CuAl6 (I4/mmm, no. 139), (001)-plane biaxial strain: -1.5%; DFT-PBEsol; volume per atom: 15.1 Å^3/atom
Cs2KTiF6 (Fm-3m, no. 225); DFT-PBEsol; volume per atom: 18.5 Å^3/atom; vs observed: volume = 18.93 Å³/atom (diffraction)
hafnium mononitride (P6_3/mmc, no. 194); DFT (r2SCAN); volume per atom: 11.6 Å^3/atom; vs observed: HfN (Fm-3m): volume = 11.53 Å³/atom (diffraction)
SnGe2SiO8 (Cmmm); DFT (LDA); calculated minimum direct energy gap: 1.816 eV